DFT (r2SCAN) gives La2Lu(BO3)3 (space group #14) a computed band-gap energy of 5.1 eV.
hybrid DFT (HSE06) gives Sn17Te7S24Cl20 (space group #1) a computed band-gap energy of 0.3 eV.
DFT (r2SCAN) predicts that AlNbO3 (space group #2) has an E_f of -2.8 eV atom⁻¹.
r2SCAN+rVV10 predicts that AgHg2GaTe4 (space group Pmn21) has an E_f of -0.2 eV atom⁻¹.
r2SCAN+rVV10 gives SrWO4 (space group #141) an E_f of -2.9 eV atom⁻¹. As measured, SrWO4 (I41/a) has a formation enthalpy of -1639 kJ/mol (298 K, Barin's thermochemical tables).
DFT (r2SCAN) gives Sc2TiN3 (space group #71) a density ρ of 4.68 g/cm^3, a decomposition energy ΔE_d (compound minus competing phases) of 12 meV per atom, a cohesive energy of 6.61 eV atom⁻¹ and a DOS(E_F) of 0.24 per eV per atom.
DFT (r2SCAN) predicts that ErCoH6 (space group #166) has an E_f of -0.3 eV atom⁻¹.
PBE0 gives RbSc2NbO6 (space group #148) a net magnetic moment μ of 0.0 μB/atom.
r2SCAN+rVV10 gives Cs2Cd2Te3 (space group I4/m) a V/N of 46 Å^3/atom.
Meep, on r2SCAN with the gap of HSE06 gives PbPtO2 (space group #63) a wire-grid extinction ratio (ER) at λ = 248 nm of 32.1 dB and a wire grid polarizer transmission (248 nm) of 45 %.
r2SCANh gives Zn5Si3P6Te2 (space group #217) a V/N of 21 Å^3/atom.
r2SCAN+U gives CuRhO2 (space group #53) an E_f of -0.7 eV atom⁻¹.
DFT (r2SCAN) gives La2NiSe2S2 (space group #139) a V/N of 23 Å^3/atom.
DFT (r2SCAN) gives ScTaO4 (space group #113) an E_f of -3.5 eV atom⁻¹.
DFT (r2SCAN) gives FePtAl2 (space group #123) a V/N of 14 Å^3/atom.
phonons at Γ and the response to a field (r2SCAN) gives Cu7AgP16 (space group #1) (temperature: 600, bands: hse06, carriers: holes, doping: 19) a static dielectric constant used in AMSET of 14.9 and an effective polar phonon frequency in energy units of 17 meV.
DFT (r2SCAN) predicts that 1T-SiTe2 (space group #164) (wavelength: 1240, thickness: 10) has a yellowness (b*) of -3, a C* of 12, a solar absorptance of a flat surface of 59 %, a luminous transmittance in daylight (10 nm film) of 41 %, a width of the hyperbolic energy window of 0.15 eV and a reflectance difference between polarizations at 1240 nm of 21 points.
r2SCAN, with independent particles predicts that MnB4 (space group #58) has a k_film(365 nm) of 2.22 and a real part of the film's complex refractive index at 365 nm of 3.48.
DFT (r2SCAN) gives chalcopyrite BeSnP2 (temperature: 300) a lattice thermal conductivity along the most conductive direction at 300 K (BTE, r2SCAN) of 36.83 W/m-K, a Tr(κ_L)/3 of the isotopically pure material at 300 K (BTE, r2SCAN functional) of 42.05 W/m-K, a Γ_4ph/Γ_total of heat-carrying phonons at 300 K (r2SCAN, BTE) of 6.8 %, a mean free path above which phonons carry half of the heat at 300 K (Boltzmann transport, r²SCAN) of 431.4 nm, a r2SCAN phonon thermal conductivity in the a direction at 300 K from Boltzmann transport theory of 36.83 W/m-K and a r2SCAN lattice thermal conductivity κ_L in the b direction at 300 K from the phonon Boltzmann equation of 36.83 W/m-K.
r2SCAN+rVV10 predicts that the (010) facet of Ba3Bi2O (space group #55) has an IP of 1.8 eV.
r2SCAN+rVV10 gives the (130) facet of Mg2InSbTe2 (space group #31) a specific surface energy of 0.6 J m-2.
DFT (r2SCAN) gives Sr4TiNb2WO12 (space group #139) a computed band-gap energy of 0.0 eV.
Boltzmann equation in r2SCAN predicts that KMoF4 (space group #14) (temperature: 300) (remark: without scattering by spins) has a BTE-calculated mean phonon thermal conductivity κ_ph at 300 K using the r²SCAN functional of 0.85 W/m-K, a lattice contribution to the thermal conductivity along the least conducting axis at 300 K, calculated by solving the BTE with the r²SCAN functional of 0.70 W/m-K and a lattice thermal conductivity anisotropy ratio κ_max/κ_min at 300 K (BTE, r2SCAN) of 1.39.
DFT (PBEsol) predicts that TmCuZnS3 (space group #160) (temperature: 300) has a c-axis lattice thermal conductivity at 300 K (BTE, PBEsol) of 6.55 W/m-K.